PET-MAD-S 1.6 (machine-learned potential) gives CaHe$_{2}$TiF$_{6}$ in No. 225 an atomic volume of 14.3 Å^3/atom.
HSE06 gives Pb$_{5}$CdSe$_{3}$Te$_{3}$ in No. 156 an atomic volume of 30.7 Å^3/atom.
PBEsol gives LiFeBr$_{4}$ in No. 82 an atomic volume of 30.5 Å^3/atom.
r2SCAN gives orthorhombic barium silicide in No. 62 ((010) biaxial strain, ε = -1.6%) an atomic volume of 28.9 Å^3/atom. As measured, unstrained BaSi2 (Pnma) has a volume of 29.03 Å³/atom (diffraction).
r²SCAN+D3(BJ) gives Ti3Zn2Cd in Cmmm an atomic volume of 16.1 Å^3/atom.
PBEsol gives KZrPO$_{5}$ in No. 15 an atomic volume of 13.7 Å^3/atom.
r²SCAN+rVV10 gives Pb5Au2O8 in I4/mmm an atomic volume of 15.6 Å^3/atom.
MACE-MPA-0 (machine-learned potential) predicts that Ag3AlB8 in P6/mmm has an atomic volume of 9.8 Å^3/atom.
PBEsol+D3 predicts that NaBaHgSb in No. 216 has an atomic volume of 30.6 Å^3/atom.
rMS-RPBEl predicts that CdAu$_{2}$Al in No. 123 has an atomic volume of 17.6 Å^3/atom.
LDA predicts that 3R-niobium(IV) selenide in No. 160 ((0001) biaxial strain, ε = +1%) has an atomic volume of 21.0 Å^3/atom. Measurements on unstrained NbSe2 (R3m) find a volume of 21.62 Å³/atom (diffraction).
r²SCAN+rVV10 predicts that ordered Cd$_{0.6}$Mg$_{0.4}$Te in No. 160 has an atomic volume of 34.1 Å^3/atom.
HISS gives ordered Al$_{1.5}$Ga$_{0.5}$CO in No. 42 (-0.8% axial strain in the [010] direction) an atomic volume of 11.2 Å^3/atom.
PBEsol gives Mo2Cr3Fe in R-3m an atomic volume of 12.4 Å^3/atom.
rVV10 gives RhIr$_{2}$Mg$_{3}$ in No. 123 an atomic volume of 15.5 Å^3/atom.
PBEsol predicts that L1₁-ordered PtCu (at p = 6 GPa) has an atomic volume of 13.1 Å^3/atom.